Computed values

[PBE0@PBE] CuAu-ordered GaAs0.5P0.5: computed smallest direct gap = 2.607 eV; vs experiment: GaAs0.5P0.5 (alloy, F-43m): smallest direct gap 2.04 eV (polycrystal, 1e+17 carriers per cm³, 300 K, electroreflectance)
[LDA] Sn5S3Se7 (space group P3m1), -1.5% biaxial strain in the (0001) plane: computed smallest direct gap = 0.848 eV
[HSE06@PBE] trigonal ordered In0.5Al0.5N (space group P3m1), +0.75% axial strain in the [0001] direction: computed smallest direct gap = 2.016 eV; vs experiment: In0.5Al0.5N (alloy, wurtzite, P63mc): optical gap 2.56 eV (film, sputtered on sapphire, degenerate n-type 10^20-10^21 cm-3, Burstein-Moss shifted)
[PBE] orthorhombic Ga1 O3 Sc1 (space group Pnma), +1.5% axial strain in the [001] direction: computed smallest direct gap = 3.994 eV
[GW (G0W0@PBE)] tetragonal hafnium germanate (space group P-4m2), at a pressure of 20 GPa: computed smallest direct gap = 2.575 eV
[HSE06@PBE] chalcopyrite magnesium silicon nitride: computed smallest direct gap = 4.976 eV; vs experiment: MgSiN2 (Pna21): smallest direct gap 6.35 eV (film, optical transmittance)
[revPBE+D3(BJ)] CdZn2HgSe2Te2 (space group Cmm2): computed smallest direct gap = 0.233 eV
[HSE06] wurtzite cuprous chloride (space group P63mc), -1% axial strain in the [1-100] direction: computed smallest direct gap = 2.372 eV; vs experiment: unstrained CuCl (F-43m): band gap 3.4 eV (direct)